HSE06 predicts that TlScS2 (R-3m) has a computed energy band gap of 1.33 eV. As measured, TlScS2 (P63/mmc) has a band gap of 1.51 eV (optical).
PBEsol+DMFT predicts that NiP2O6 (C2/m) has a computed energy band gap of 4.54 eV.
r²SCAN+D3(BJ) predicts that ZrSe3 (P21/m) (-3% biaxial strain in the (001) plane) (remark: doubtful: the gap is so narrow that the bands may be crossed or inverted) has a computed energy band gap of 0.11 eV. Measurements on unstrained ZrSe3 (ZrSe3 type, P21/m) find an optical gap of 1.2 eV (optical absorption).
HSE06 predicts that B2Al3As5 (I-4m2) has a computed energy band gap of 1.25 eV.
HSE06 predicts that PbAuCl3 (Pm) has a computed energy band gap of 4.16 eV.
r²SCAN+SOC predicts that AlRu (P2/m) has a computed energy band gap of 0.00 eV. In experiments on AlRu (Pm-3m), the band gap is 0 eV (metallic, no gap).
r²SCAN gives Cr3Si-type RhNb3 (-0.75% biaxial strain in the (001) plane) a computed energy band gap of 0.00 eV. Measurements on unstrained RhNb3 (A15, Pm-3n) find a band gap of 0 eV (a metal, no gap).
r²SCAN+D3(BJ) gives In2Sc2Y3N7 (I4/mmm) a computed energy band gap of 0.72 eV.
HSE06 gives chalcopyrite ZnGeAs2 (I-42d) (at 2 GPa) a computed energy band gap of 1.16 eV. Measurements on ZnGeAs2 (chalcopyrite, I-42d) at ambient pressure find a band gap of 1.15 eV (300 K).
LDA predicts that SnY2S (R-3m) has a computed energy band gap of 0.00 eV.
HSE06 gives B5N2P2As (I-4m2) a computed energy band gap of 1.10 eV.
HLE16 predicts that AuAgY2Ca2Te6 (Amm2) (+1% biaxial strain in the (001) plane) has a computed energy band gap of 1.26 eV.
DD-r²SCANH predicts that NaN3 (C2/m) has a computed energy band gap of 7.79 eV.
rVV10 gives V2Co (I4/mcm) a computed energy band gap of 0.00 eV.
HSE12s predicts that W5Nb2 (R-3m) (+1% biaxial strain in the (0001) plane) has a computed energy band gap of 0.00 eV.
r²SCAN predicts that MgCd3S3Te (Pmn21) (on the lattice of MgHg3S3Te) has a computed energy band gap of 1.84 eV.
HSE06 gives Al4GaInN3P3 (Cm) (+3% uniaxial strain along [100]) a computed energy band gap of 0.79 eV.
r²SCAN predicts that AgSrBa2 (P4mm) has a computed energy band gap of 0.00 eV.
r²SCAN+SOC gives LaAuZn (P-6m2) a computed energy band gap of 0.00 eV.
HSE06 gives RuKO3 (P21/m) (remark: doubtful) a computed energy band gap of 0.98 eV.
GGA-PBEsol gives In3Al2N2P3 (R3m) (-1.2% uniaxial strain along [1-100]) a computed energy band gap of 0.00 eV.
HSE06+D3(BJ) gives Ga2In2Te3Se3 (Cm) a computed energy band gap of 1.09 eV.
rVV10 predicts that AuCaO2 (C2/m) (on the lattice of SrAuO2) has a computed energy band gap of 1.34 eV.
PBE0 predicts that cubic perovskite TaCsO3 has a computed energy band gap of 3.77 eV.
HSE06 gives GaVZr (I4/mmm) (on the lattice of ZrVSn) a computed energy band gap of 0.00 eV.
PBEsol+SOC predicts that NiPSe (Pmn21) has a computed energy band gap of 0.00 eV.
DD-r²SCANH predicts that Al2GaN3 (P4/nmm) (at 5 GPa) has a computed energy band gap of 4.48 eV. In experiments on Al2GaN3 (alloy, P63mc), the band gap is 4.87 eV (film, optical transmittance and reflectance).
HSE06 predicts that In5AsSb4 (I-4) has a computed energy band gap of 0.27 eV.
vdW-DF3-opt2 gives Ru3Ta (P63/mmc) a computed energy band gap of 0.00 eV.
HSEsol gives Be2CaPAs (I4mm) a computed energy band gap of 1.21 eV.
r²SCAN gives Lu2NBi (P4/nmm) a computed energy band gap of 0.00 eV.
rMS-RPBEl gives NiSrP (P-6m2) a computed energy band gap of 0.00 eV.